DFT results

Task: estimate the r²SCAN result for the calcium magnesium tin oxide CaMgSn2O6 in Amm2, No. 38 (1 + 1 superlattice).
Answer: electron effective mass 0.30 m_e

Task: estimate the r²SCAN result for the tin antimonide SnSb in Pmna, No. 53 (4 + 4 superlattice).
Answer: volume 28.4 Å³/atom
Experimentally, SnSb (Fm-3m) has a volume of 28.79 Å³/atom (diffraction).

Q: What does HSE give for ReSSe in F-43m, No. 216 (remark: doubtful: it includes the strain energy of another functional's geometry)?
A: The formation energy is -0.55 eV/atom.

Task: estimate the r²SCAN result for Pt6SnPb intermetallic in R-3m, No. 166 (2 + 2 superlattice).
Answer: volume 16.8 Å³/atom

Q: What does LDA give for the nickel palladium silicide NiPdSi in P4/nmm, No. 129?
A: The volume is 12.1 Å³/atom.

Task: estimate the HSE12s result for AlB2-type YB2 in P6/mmm.
Answer: density of states within about 0.4 eV of the Fermi level 0.248 states/eV per atom, shear modulus (Hill average) 169.7 GPa, Young's modulus (Hill average) 383.9 GPa, elastic constant C11 395.9 GPa, elastic constant C12 53.34 GPa and elastic constant C13 71.26 GPa

Task: estimate the LAK result for Hf2Zr2CN2 in I-4m2 (1 + 1 superlattice) (remark: doubtful: it includes the strain energy of another functional's geometry).
Answer: formation energy -1.30 eV/atom

Task: estimate the PET-OMat-S (machine-learned potential) result for the tantalum niobium carbide Ta2Nb2C3 in R-3m, No. 166 (2 + 2 superlattice).
Answer: bulk modulus 257 GPa

Task: estimate the CHGNet 0.3.0 (machine-learned potential) result for Hg2SeS in P-4m2 (2 + 2 superlattice).
Answer: bulk modulus 47 GPa

Q: What does r²SCAN give for the zirconium gallium carbide Zr2GaC in R3m, No. 160?
A: The volume is 17.0 Å³/atom.

Q: What does PET-OMAD-S (machine-learned potential) give for MgCdTeSe in P4/mmm, No. 123 (1 + 1 superlattice)?
A: The bulk modulus is 60 GPa.

Q: What does WC give for the tungsten boride W2B in I4/mcm, No. 140?
A: The density of states within about 0.4 eV of the Fermi level is 0.547 states/eV per atom.